DFT results

1. Fr3ScF6 (space group I4/m): HSE06+BSE electron–hole binding energy of the lowest direct excitonic state 1.734 eV, excitation energy of the lowest-lying bright excitonic state 6.392 eV, refractive index at 589 nm including excitonic effects 1.612
2. L12 CrPt3 (space group Pm-3m): DFT (LDA) cell volume per atom 14 A^3/atom [experiment: volume = 14.52 Å³/atom (diffraction)]
3. SrPtGe3 (space group I4mm): DFT-PBEsol bulk resistivity × MFP, c direction 20.66 10⁻¹⁶ Ω m²
4. Y2TiNiCu2Al3 (space group Amm2, #38): DFT-HSE06 formation energy from the elements -0.4 eV per atom